DFT results

FeMoPSb [Pm, no. 6]; MACE-MPA-0 (machine-learned potential); B0 133 GPa
SrHfTaNbO8 [Cm, no. 8]; SevenNet-0+D3(BJ) (machine-learned potential); B0 72 GPa
CoCu [P-6m2, no. 187]; DFT-PBEsol; B0 193 GPa
TiMoSi2 [P21/m, no. 11]; PET-OMat-S (machine-learned potential) (remark: doubtful: it relaxed to a cell whose proportions differ from the given one's by over 8%); B0 177 GPa
HfSnS2Se2 [Pm, no. 6]; MACE-MPA-0+D3(BJ) (machine-learned potential); B0 33 GPa
In2AlGaAs3Sb [Pm]; PET-MAD-S 1.6 (machine-learned potential); B0 57 GPa
Sr6Ca5La3 [Pm, no. 6]; PET-OMAD-S (machine-learned potential); B0 16 GPa
ordered Sr0.25Ca0.75O [R-3m, no. 166]; DFT-PBEsol; B0 109 GPa
Mg2GeSiN4 [Pc, no. 7]; DFT-PBEsol; B0 166 GPa
In2GaAl3P6 [P31m]; DFT-PBEsol; B0 79 GPa
In2GaSb3 [P3m1, no. 156]; SevenNet-0 (machine-learned potential); B0 37 GPa
cadmium selenide [P4/nmm, no. 129]; MACE-MPA-0+D3(BJ) (machine-learned potential); B0 19 GPa; vs measured: CdSe (wurtzite, P63mc): bulk modulus 53 GPa